{"formula": "Ta2O5", "sg": "Cmmm", "case": "-0.5% (001) biaxial strain", "xc": "DFT-PBEsol", "orientationally averaged effective hole mass (harmonic average) [m0]": 2.147, "energy relative to the unstrained structure [meV atom⁻¹]": 1.477, "direction-averaged in-plane stress σip (positive for tension) [GPa]": -3.075}
{"formula": "Pb2ZnF6", "sg": "I4/mmm", "case": "under 2.5 GPa", "xc": "optB88-vdW", "cell volume per atom [A^3/atom]": 13.7}
{"formula": "InBNP", "sg": "Cm", "xc": "PW91", "remark": "doubtful: it includes the strain energy of another functional's geometry", "formation energy from the elements [eV atom⁻¹]": 0.12}
{"formula": "ZrMoN2", "sg": "P-6m2", "xc": "TPSS", "formation energy from the elements [eV atom⁻¹]": -0.90}
{"formula": "half-Heusler HfPtGe", "sg": "F-43m", "xc": "DFT (LDA)", "remark": "without LO-TO splitting", "highest optical phonon frequency at Γ [cm⁻¹]": 196}
{"formula": "Ti4W3IrSi8", "sg": "Pm", "case": "under 4 GPa", "xc": "DFT (LDA)", "cell volume per atom [A^3/atom]": 13.6}
{"formula": "NaO4I", "sg": "F-43m", "xc": "PBE+D3", "cell volume per atom [A^3/atom]": 21.8, "lab value": "NaO4I (I41/a): volume 14.18 Å³/atom (diffraction)"}
{"formula": "NbPtSe2Te2", "sg": "P2/m", "case": "under 1 GPa", "xc": "r²SCAN+rVV10", "density of states N(E) averaged over approximately EF ± 0.2 eV [states/eV per atom]": 0.688}
{"formula": "Ti2TaNb2N5", "sg": "C2/m", "xc": "DFT-PBEsol", "cell volume per atom [A^3/atom]": 10.0}
{"formula": "beta-tin Si", "sg": "I41/amd", "case": "+2% biaxial strain in the (001) plane, other dimensions held", "xc": "PET-OMAD-S (machine-learned potential)", "lowest optical phonon frequency at Γ (imaginary shown as negative) [cm⁻¹]": 131.7}
{"formula": "Ni3Fe", "sg": "Pmmn", "xc": "r²SCAN+rVV10", "net magnetization [Bohr magnetons per atom]": 1.29, "lab value": "Ni3Fe (Cu3Au type, Pm-3m): saturation moment per atom 1.2 μB (ordered, approximate)"}
{"formula": "AlBN2", "sg": "C2/m", "xc": "rev-vdW-DF2", "calculated minimum vertical band gap [eV]": 2.973}
{"formula": "RhCo", "sg": "P3m1", "case": "-2.4% biaxial strain in the (0001) plane", "xc": "rSCAN", "density of states N(E) averaged over approximately EF ± 0.2 eV [states/eV per atom]": 1.135, "⟨vF⟩ [10⁵ m/s]": 3.274, "degree of spin polarisation around EF [%]": -14.20, "largest local spin magnetic moment μ_spin [μ_B]": 1.933}
{"formula": "zincblende MgTe", "xc": "HSE06@PBE", "calculated band gap [eV]": 3.24, "lab value": "band gap 3.6 eV"}
{"formula": "TiPBr", "sg": "P-6m2", "case": "+1.5% biaxial strain parallel to (0001), zero out-of-plane strain", "xc": "vdW-DF2", "remark": "without LO-TO splitting", "highest optical phonon frequency at Γ [cm⁻¹]": 400}
{"formula": "WMoO6", "case": "sheet", "xc": "revTPSS", "orientationally averaged effective hole mass (harmonic average) [m0]": 1.190}
{"formula": "alpha-Ge3N4", "case": "+1% (10-10) biaxial strain", "xc": "DFT (r2SCAN)", "electron band mass [m0]": 0.25}
{"formula": "YBi2Pb", "sg": "P4/mmm", "xc": "BLYP", "remark": "doubtful: it relaxed to a cell whose proportions differ from the given one's by over 8%; without LO-TO splitting", "highest optical phonon frequency at Γ [cm⁻¹]": 80}
{"formula": "BaAl2SnO6", "sg": "R32", "xc": "MACE-MPA-0 (machine-learned potential)", "lowest optical phonon frequency at Γ (imaginary shown as negative) [cm⁻¹]": -210.0}
{"formula": "Sr3SnI8", "sg": "P3m1", "xc": "rev-vdW-DF2", "remark": "doubtful", "orientationally averaged effective hole mass (harmonic average) [m0]": 4.073}
{"formula": "cubic SrTiO3", "xc": "PBE0", "calculated band gap [eV]": 4.07, "lab value": "band gap 3.1 eV (powder, diffuse reflectance)"}
{"formula": "B31 NiSi", "xc": "DFT-PBEsol", "lowest optical phonon frequency at Γ (imaginary shown as negative) [cm⁻¹]": 156.1}
{"formula": "Se", "sg": "P3121", "case": "+3% biaxial strain in the (0001) plane", "xc": "AM05", "calculated band gap [eV]": 0.68, "lab value": "unstrained Se (grey (trigonal), P3121): band gap 1.8 eV"}
{"formula": "delta-TiCu", "case": "+2.4% uniaxial deformation along [100]", "xc": "DFT-PBEsol", "cell volume per atom [A^3/atom]": 13.7, "lab value": "unstrained TiCu (P4/mmm): volume 14.08 Å³/atom (diffraction)"}